First-principles data

Formula, Symmetry, System, Theory, Calculated band gap [eV], experiment
alpha-PbO2-type O2Sn, #60, -1.5% [100] uniaxial strain, mBJ, 3.0, "O2Sn (Pbcn): band gap 3.74 eV (film, optical transmission)"
AsIn2P, #31, -, HSEsol, 0.8, -
O3SnSr, #221, at the lattice parameters of BaSnO3, DFT-LDA, 0.2, "unstrained O3SnSr (perovskite, Pnma): optical gap 4.06 eV"
NaBaF3, Pm-3m, -, GW (G0W0 from PBE), 9.4, -
HgPbSTe, #160, -, HSE03, 0.5, -
C2N4Nb3W3, #8, "under biaxial strain of +2.25% in the (001) plane, other dimensions fixed", r2SCAN meta-GGA, 0.0, -
Ba2O6PbZr, #123, at the lattice parameters of Ba2TiPbO6, r2SCAN meta-GGA, 2.6, -
4H diamond (C), #194, +0.8% [0001] uniaxial strain, B3PW91, 6.7, "unstrained C (diamond, Fd-3m): band gap 5.33 eV (298 K)"
ZrMoMnOs, I-4m2, -, DFT-LDA, 0.0, -
h-BN, P63/mmc, -, GLLB-SC, 6.4, "band gap 5.8 eV (hexagonal (h-BN), reflection)"
MnFe2Pt2Ni7, Pmmm, on the lattice of MnFe2Co2Ni7, SCAN, 0.0, -
alpha-HNaO, #63, +3% (001) biaxial strain, HSE06@PBE, 4.6, -
AlB2N2P, #8, -, GW (G0W0 from PBE), 2.4, -
AlGa3P4, #215, -, GW (G0W0 from PBE), 2.0, -
HfO6PbSrTi, #47, +3% (001) biaxial strain, DFT-LDA, 2.0, -
La3O6Sc, #146, -, PBE0, 5.8, -
Ag2NiSn, #216, "uniaxial strain ∥ [001]: -1.5%, transverse dimensions constant", DFT (PBEsol), 0.0, -
C40 NbSi2, P6422, -3.6% biaxial strain in the (0001) plane, DFT-LDA, 0.0, "unstrained NbSi2 (P6222): band gap 0 eV (a metal, no gap)"
GeN8Si5, #6, +1.5% (001) biaxial strain, HSE06@PBE, 5.2, -
Cu4In7Sn, #215, at the lattice parameters of Au4In7Sn, DFT-LDA, 0.0, -
Bi2I2SbTa, #187, -, DFT-LDA, 0.0, -
perovskite KZnF3, Pm-3m, -, GW (G0W0 from PBE), 7.6, -
Ga6PAs5, Cm, -0.75% biaxial strain in the (001) plane, HSE06@PBE, 1.2, -
Ag5Ni4Sn3, #156, external pressure of 6 GPa, DFT (PBEsol), 0.0, -
Na3NbO8, I-42m, +1% biaxial strain in the (001) plane, HSE06@PBE, 5.1, -
LiNbO3-type O3TiZn, #161, -, DFT (PBE), 2.9, O3TiZn (R-3): band gap 3.1 eV
BrMg2P, #160, -, PBE+D3(BJ), 0.5, -
2H-SnS2, P-3m1, -3.6% uniaxial strain along [1-100], GW (G0W0 from LDA), 1.9, "unstrained SnS2 (hexagonal, P-3m1): band gap 2.3 eV"
MoReSe4, #8, -1.2% [100] uniaxial strain, SCAN, 0.0, -
Ge3HfO8, #3, -, SCAN, 3.2, -
BiGaSe2Te, P3m1, -, r²SCAN+D3(BJ), 0.0, -
laurite (RuS2), -, -, GW (G0W0 from PBE), 0.5, band gap 1.3 eV (indirect)